First-principles data

compound & symmetry & system & measured & theory & atomic volume [A^3/atom] \\
\hline
MoS$_{2}$Se$_{2}$Ta & P3m1, no. 156 & periodic 4/4 multilayer & - & rev-vdW-DF2 & 20 \\
Ba$_{3}$Bi$_{2}$Sr & Immm, no. 71 & - & - & MACE-MPA-0 (machine-learned potential) & 44 \\
SSe$_{7}$W$_{4}$ & Cm, no. 8 & - & - & PBE+D3(BJ) & 20 \\
AgAuSc$_{2}$Ta$_{2}$ & Cm, no. 8 & - & - & SevenNet-0 (machine-learned potential) & 20 \\
CNNb$_{2}$ & P$\bar{6}$m2, no. 187 & periodic 1/1 multilayer & - & MACE-MPA-0 (machine-learned potential) & 11 \\
CrN$_{4}$VW$_{2}$ & Pmm2, no. 25 & periodic 2/2 multilayer & - & PET-OMat-S (machine-learned potential) & 9 \\
MgO$_{2}$Zn & P3m1, no. 156 & periodic 2/2 multilayer & - & rigid-ion Morse (force field) & 12 \\
molybdenum (Mo) & - & - & volume 15.57 Å³/atom (diffraction) & DFT-PBEsol & 15 \\